Computed values

| crystal | space group | case | theory | remark | highest optical phonon frequency at Γ [cm-1] | experiment |
|---|---|---|---|---|---|---|
| Ni5CuAl4 | P4/mmm | - | PET-OMat-S (machine-learned potential) | without LO-TO splitting | 353 | - |
| BeHg3Te4 | I-42m | - | DFT (r2SCAN) | without LO-TO splitting | 409 | - |
| WCo2Cu | I4/mmm | - | MACE-MPA-0 (machine-learned potential) | without LO-TO splitting | 242 | - |
| K2CdBr2Cl2 | C2/m | -2.25% biaxial (001) strain at constant perpendicular cell length | PET-OMAD-S (machine-learned potential) | without LO-TO splitting | 232 | - |
| LiAg4Br5 | I4/m | - | SevenNet-l3i5 (machine-learned potential) | without LO-TO splitting | 154 | - |
| SrCa2SnO | P4/mmm | - | DFT (r2SCAN) | without LO-TO splitting | 324 | - |
| Ba2Cd2P2O | I4/mmm | fixed Ba2Sr2P2O cell | MACE-MPA-0 (machine-learned potential) | without LO-TO splitting | 282 | - |
| ordered In0.2Ga0.8P | R3m | +2% strain along [0001], no Poisson relaxation | DFT (r2SCAN) | without LO-TO splitting | 375 | - |
| SrHOI | P63mc | at 1.5 GPa | DFT (r2SCAN) | without LO-TO splitting | 3720 | - |
| Cd4Hg2Se2TeS3 | C2 | - | PET-MAD-S 1.6 (machine-learned potential) | without LO-TO splitting | 262 | - |
| InGaS3 | Cmc21 | -1% uniaxial strain along [100] | HSE06+D3(BJ) | without LO-TO splitting | 407 | - |
| CdHg3Te4 | I-42m | - | CHGNet 0.3.0 (machine-learned potential) | without LO-TO splitting | 116 | - |
| half-Heusler titanium cobalt antimonide | - | under uniaxial strain of -3% in the [110] direction | DFT (PBEsol) | without LO-TO splitting | 279 | unstrained TiCoSb (half-Heusler, F-43m): highest zone-centre phonon = 264 cm⁻¹ (300 K, Raman spectroscopy) |
| RuCuAl4 | P4/mcc | - | DFT (PBEsol) | without LO-TO splitting | 387 | - |
| YScIn2N4 | P4/mmm | - | optB86b-vdW | without LO-TO splitting | 493 | - |
| PtCuAl6 | P4/mmm | - | PET-MAD-S 1.6 (machine-learned potential) | without LO-TO splitting | 371 | - |
| Na2ThAs2 | P-3m1 | +2.4% (11-20) biaxial strain | LC-ωPBE | without LO-TO splitting | 199 | - |
| tetragonal perovskite strontium hafnium oxide | - | +1% (001) biaxial strain | DFT (r2SCAN) | without LO-TO splitting | 824 | - |
| In2BaCl2Br2 | C2/m | fixed In2PbCl2Br2 cell | rVV10 | without LO-TO splitting | 205 | - |
| Sr2AlO3H | I4mm | at 12 GPa | DFT (r2SCAN) | without LO-TO splitting | 1088 | - |
| vanadium aluminium carbide MAX phase | - | under uniaxial strain of -2% in the [11-20] direction | DFT (r2SCAN) | without LO-TO splitting | 721 | - |
| Ir4NiSi2 | R-3m | - | PET-OMAD-S (machine-learned potential) | without LO-TO splitting | 349 | - |
| CoNiZnSn | F-43m | - | hybrid DFT (HSE06) | doubtful; without LO-TO splitting | 203 | - |
| Cd5Hg3S8 | P3m1 | -3% biaxial strain in the (0001) plane, other dimensions held | hybrid DFT (HSE06) | without LO-TO splitting | 322 | - |
| ordered BeS0.5Se0.5 | I-42d | under 15 GPa pressure | DFT (r2SCAN) | without LO-TO splitting | 721 | - |
| Cu3Au-type VPt3 | - | under uniaxial strain of -3% in the [001] direction | hybrid DFT (HSE06) | without LO-TO splitting | 213 | - |
| C49 hafnium disilicide | - | +1.5% (010) biaxial strain | DFT (r2SCAN) | without LO-TO splitting | 434 | - |
| Pb3ZnSe2Te2 | Amm2 | - | DFT (PBEsol) | without LO-TO splitting | 161 | - |
| niobium(II) oxide | Pm-3m | +3% (110) biaxial strain | DFT-LDA | without LO-TO splitting | 514 | - |
| TlSnGaF6 | P3 | - | DFT (PBEsol) | without LO-TO splitting | 509 | - |
| YFBr2 | P6_3/mmc | - | DFT-LDA | without LO-TO splitting | 380 | - |
| LuZnPO | R-3m | under uniaxial strain of -1.6% in the [1-100] direction | DFT (r2SCAN) | without LO-TO splitting | 490 | - |